First-principles data

LAK run on HfTaSi [Ima2], fixed HfWSi cell finished: density of states within about 0.2 eV of the Fermi energy = 0.467 states/eV per atom
DFT-PBE run on TaVNb2S8, 2D slab, in-plane ε_xx = ε_yy = -1.2% finished: density of states within about 0.2 eV of the Fermi energy = 0.570 states/eV per atom, largest single-site spin moment (m_max) = 1.009 μB, E_strained − E_unstrained = 2.962 meV/atom, average in-plane stress σ_2D (+ tensile, − compressive) = -1.177 N/m
optB88-vdW run on C15 NaPt2 [Fd-3m], under 2.5 GPa finished: density of states within about 0.2 eV of the Fermi energy = 0.398 states/eV per atom
DFT (LDA) run on RuCoNiSi6 [P3m1] finished: density of states within about 0.2 eV of the Fermi energy = 0.371 states/eV per atom
RPBE run on Fe5Co3Pt2 [R-3m] finished: density of states within about 0.2 eV of the Fermi energy = 1.143 states/eV per atom, spin polarisation in the vicinity of the Fermi level = -73.13 %, largest single-site spin moment (m_max) = 2.892 μB
PBE+D3(BJ) run on WReTe4 [Cm], at 3 GPa finished: density of states within about 0.2 eV of the Fermi energy = 0.414 states/eV per atom
DFT-PBE run on PbGeCTe, sheet, -2% biaxial strain in its plane (remark: doubtful) finished: density of states within about 0.2 eV of the Fermi energy = 0.233 states/eV per atom
WC run on ZrTiNbN3 [Imm2] finished: density of states within about 0.2 eV of the Fermi energy = 0.404 states/eV per atom
DFT (LDA) run on ReSSe, sheet, on the lattice of VSSe finished: density of states within about 0.2 eV of the Fermi energy = 0.304 states/eV per atom
DFT-r2SCAN run on L12 FePt3 [Pm-3m] (remark: not the ground state) finished: density of states within about 0.2 eV of the Fermi energy = 0.741 states/eV per atom, Fermi velocity averaged over the Fermi surface = 4.271 10⁵ m/s, spin polarisation in the vicinity of the Fermi level = -23.90 %, largest single-site spin moment (m_max) = 3.511 μB; vs expt.: ordered moment 3.3 μB (Cu3Au type, for Fe, 0 K, saturation moment)
DFT-PBE run on stannite copper manganese tin sulfide [I-42m], -1.5% strain applied along the [100] axis finished: density of states within about 0.2 eV of the Fermi energy = 0.120 states/eV per atom, spin polarisation in the vicinity of the Fermi level = 18.57 %, largest single-site spin moment (m_max) = 3.947 μB, E_strained − E_unstrained = 0.507 meV/atom; vs expt.: unstrained Cu2MnSnS4 (I-42m): ordered moment 4.28 μB (single crystal, for Mn, 2 K, single-crystal neutron diffraction)
DFT-PBE run on Ru3Cu3Al2 [R-3m] finished: density of states within about 0.2 eV of the Fermi energy = 0.678 states/eV per atom, spin polarisation in the vicinity of the Fermi level = 7.33 %, largest single-site spin moment (m_max) = 1.193 μB